Task: estimate the r2SCAN result for BeScAlSe₄ [No. 82] (on the lattice of BeGaAlSe4) (remark: without LO-TO splitting).
Answer: highest zone-center phonon 483 cm⁻¹

Task: estimate the PBEsol result for BaAu₅Zn [No. 119] (remark: without LO-TO splitting).
Answer: highest zone-center phonon 161 cm⁻¹

Task: estimate the PBEsol result for Ag₂InGaF₆ [No. 12] (remark: without LO-TO splitting).
Answer: highest zone-center phonon 516 cm⁻¹

Q: What does PET-MAD-S 1.6 (machine-learned potential) give for AlBAs2 [P-4m2] (-1.5% biaxial strain in the (001) plane) (remark: without LO-TO splitting)?
A: The highest zone-center phonon is 653 cm⁻¹.

Task: estimate the PBEsol result for Ba₂AgAuSb₂ [No. 7] (-0.5% uniaxial strain along [100]) (remark: without LO-TO splitting).
Answer: highest zone-center phonon 167 cm⁻¹

Task: estimate the HSE06 result for Zr₂Ru [No. 164] (remark: without LO-TO splitting).
Answer: highest zone-center phonon 220 cm⁻¹

Task: estimate the GFN1-xTB (tight binding) result for delta′-Ti₂N [No. 141] (-1% biaxial strain in the (001) plane) (remark: without LO-TO splitting).
Answer: highest zone-center phonon 348 cm⁻¹

Task: estimate the PBEsol result for Fe₅NiGa₂ [No. 139] (-1% biaxial strain in the (100) plane) (remark: without LO-TO splitting).
Answer: highest zone-center phonon 324 cm⁻¹

Q: What does PBEsol give for Co₃Al₂Ge₂ [No. 71] (+1% biaxial strain in the (100) plane, other dimensions held) (remark: without LO-TO splitting)?
A: The highest zone-center phonon is 371 cm⁻¹.

Q: What does r2SCAN give for Zn₃As₂O₈ [No. 2] (remark: without LO-TO splitting)?
A: The highest zone-center phonon is 860 cm⁻¹.

Q: What does PET-OMat-S (machine-learned potential) give for Cu₂GeSTe₂ [No. 44] (+3% uniaxial strain along [001], other dimensions held) (remark: without LO-TO splitting)?
A: The highest zone-center phonon is 256 cm⁻¹.

Measurements on TeO2 (P41212) find a highest zone-centre phonon of 786 cm⁻¹ (at 85 K, by Raman scattering, on a single crystal).
Task: estimate the r2SCAN result for gamma-TeO2 [P212121] (+3% shear strain between [010] and [001]) (remark: without LO-TO splitting).
Answer: highest zone-center phonon 813 cm⁻¹

Q: What does PBEsol give for CdHg₂ZnS₄ [No. 160] (remark: without LO-TO splitting)?
A: The highest zone-center phonon is 319 cm⁻¹.

Task: estimate the HSE06 result for LaAgBi₂ [No. 129] (remark: without LO-TO splitting).
Answer: highest zone-center phonon 125 cm⁻¹

Q: What does PET-OMat-S+D3(BJ) (machine-learned potential) give for BeZn₂SSe₂ [No. 44] (remark: without LO-TO splitting)?
A: The highest zone-center phonon is 534 cm⁻¹.

Task: estimate the PBEsol result for CdZnPb₂As₄ [No. 82] (remark: without LO-TO splitting).
Answer: highest zone-center phonon 221 cm⁻¹

Q: What does PBEsol give for Cs₃PS₄ [No. 217] (remark: without LO-TO splitting)?
A: The highest zone-center phonon is 508 cm⁻¹.

Task: estimate the r2SCAN result for Co₂NiSi₃P₆ [No. 5] (at 4 GPa) (remark: without LO-TO splitting).
Answer: highest zone-center phonon 547 cm⁻¹

Q: What does r2SCAN+rVV10 give for Na₂MoBr₆ [No. 148] (-1.5% uniaxial strain along [11-20]) (remark: without LO-TO splitting)?
A: The highest zone-center phonon is 226 cm⁻¹.

Q: What does r2SCAN give for B5P3AsSb [R3m] (+5.4% shear strain between [1-100] and [0001]) (remark: without LO-TO splitting)?
A: The highest zone-center phonon is 804 cm⁻¹.

Task: estimate the BEEF-vdW result for CaTl₂GeSe₄ [No. 121] (remark: without LO-TO splitting).
Answer: highest zone-center phonon 249 cm⁻¹

Task: estimate the r2SCAN result for LaPbSbO₆ [No. 149] (remark: without LO-TO splitting).
Answer: highest zone-center phonon 658 cm⁻¹

Q: What does PBEsol give for In3GaAl2Sb6 [P-4m2] (remark: without LO-TO splitting)?
A: The highest zone-center phonon is 314 cm⁻¹.

Task: estimate the PET-OMat-S (machine-learned potential) result for Ba₂FeH₆ [No. 225] (remark: without LO-TO splitting).
Answer: highest zone-center phonon 1572 cm⁻¹